Simulation summary

PBEsol run on L12 FePd3, (001) biaxial strain, ε = -1.2% finished: density of electronic states g(E) within roughly 0.2 eV on either side of the Fermi level = 0.944 states/eV per atom, Fermi-surface average of vF = 2.941 10⁵ m/s, spin polarization near EF = -48.24 %, largest local spin magnetic moment μ_spin = 3.237 μ_B, E(ε) − E(0) = 2.978 meV per atom, average of the two in-plane principal stresses (tension taken as positive) = -2.820 GPa [experiment: unstrained FePd3 (Pm-3m): ordered moment = 2.86 μB (for Fe, ordered alloy, neutron diffraction)]
vdW-DF-cx run on clausthalite (lead selenide) finished: volume = 29.3 A^3/atom [experiment: volume = 28.67 Å³/atom (298 K, diffraction)]
MACE-MPA-0+D3(BJ) (machine-learned potential) run on AlGa2SbAs2 in Imm2 finished: isotropic shear modulus μ (Hill approximation) = 29.23 GPa, aggregate Young's modulus Y (VRH) = 76.38 GPa, Hill-averaged Poisson ratio = 0.307, Vickers hardness (empirical model) = 4.414 GPa, longitudinal sound velocity vl (polycrystalline) = 4.617 km/s, transverse elastic wave velocity in the polycrystal = 2.439 km/s
PBEsol run on Fe2CoPd5 in P4/mmm, -1.5% biaxial strain in the (100) plane finished: c lattice constant = 3.699 Å, density = 11.02 g/cm^3, average distance from each atom to its closest neighbor = 2.616 Å, shortest Co–neighbor distance in the first coordination shell = 2.621 Å, maximum distance from Co to its first-shell neighbors = 2.714 Å, εzz (z normal to the (100) plane) = 1.356 %